DFT results

Si2CGe [Pmn21], -1.5% biaxial strain in the (001) plane
functional: PBE
volume: 14.8 Å³/atom

Ta2Mo4CN5 [P3m1, #156], ε_biax = +1% in the (0001) plane
functional: LDA
density of states within about 0.4 eV of the Fermi level: 0.395 states/eV per atom

Ga5AlN6 [Cm, #8]
functional: r2SCAN
electron effective mass: 0.20 m_e

ordered In0.6Al0.4P [R3m, #160], +2.4% [0001] uniaxial strain
functional: PBE+D3(BJ)
computed smallest direct gap: 1.036 eV
measured: In0.6Al0.4P (alloy, P63mc): band gap = 2.23 eV (nanostructure, 300 K, photoluminescence)

CsCl-type cobalt aluminide
functional: PBEsol
shear modulus (Hill average): 118.9 GPa
Young's modulus (Hill average): 296.3 GPa
elastic constant C11: 303.9 GPa
elastic constant C12: 139.7 GPa
elastic constant C44: 152.4 GPa
measured: Young's modulus = 300 GPa (B2, 250 K)

SnSiO4 [P21], +0.75% uniaxial strain along [001]
functional: PBE
energy relative to the unstrained cell: 0.119 meV/atom
uniaxial stress, positive in tension: 0.220 GPa

ordered In0.5Ga0.5S, two-dimensional crystal, biaxial strain ε∥ = +3%
functional: r2SCAN
remark: doubtful
electron affinity: 4.78 eV

PtSSe [P3m1, #156], P3m1 configuration, 12% heteroatomic pairs
functional: PBE+D3(BJ)
volume: 19.8 Å³/atom

ordered InSb0.25As0.75 [P-43m, #215]
functional: GFN1-xTB (tight binding)
volume: 29.7 Å³/atom

ordered Ge0.25Sn0.75O2 [P2/m, #10]
functional: PBEsol
mean distance from the Sn site to its 6 nearest neighbours: 2.055 Å

HfZrNbN3 [Imm2, #44], constrained to the HfTiNbN3 lattice
functional: PBEsol
computed band gap: 0.00 eV

SrSc2ZrO6 [P21/c, #14]
functional: MACE-MPA-0 (machine-learned potential)
formation energy: -3.33 eV/atom

In2AlAsSb2 [F222, #22], (001) in-plane biaxial strain of +3%, no out-of-plane cell relaxation
functional: TPSS
density of states within about 0.2 eV of the Fermi level: 0.434 states/eV per atom
energy relative to the unstrained cell: 15.35 meV/atom
mean in-plane stress, positive in tension: 3.447 GPa

Sr2LaRuO6 [R-3, #148]
functional: PBEsol
remark: not the ground state; doubtful
mean distance from the Sr site to its 9 nearest neighbours: 2.800 Å

NaSbSeTe, two-dimensional crystal, uniaxially strained by -1.2% along a shortest lattice vector
functional: PBEsol
electron affinity: 4.32 eV

RbSr3AsSe2 [P4/mmm, #123], (001) in-plane biaxial strain of -3%, no out-of-plane cell relaxation
functional: r2SCAN
mean distance to the nearest neighbour: 3.087 Å
shortest distance from As to its first shell of neighbours: 3.076 Å
longest distance from As to its first shell of neighbours: 3.152 Å